Simulation summary

Within PBE+D3, a 2D sheet of In2SeS is found to have a calculated smallest direct gap of 1.659 eV.
Within GGA-PBEsol, orthorhombic Zn3WN4 (Pmc21, no. 26) is found to have a density of 7.271 g/cm³, a mean distance to the nearest neighbour of 1.883 Å, a lattice constant a of 6.570 Å, a lattice constant b of 5.634 Å and a lattice constant c of 5.380 Å.
In experiments on unstrained LaAlO3 (Pm-3m), the volume is 11.08 Å³/atom (diffraction). cubic LaAlO3 (uniaxial strain ε = +1.6% along [111]) was studied in PET-OMat-S (machine-learned potential), where its volume equals 11.2 Å³/atom.
Within GGA-PBEsol, Ni6Si2Ge (P-6) (at 20 GPa) is found to have a density of states within about 0.2 eV of the Fermi level of 0.401 states/eV per atom.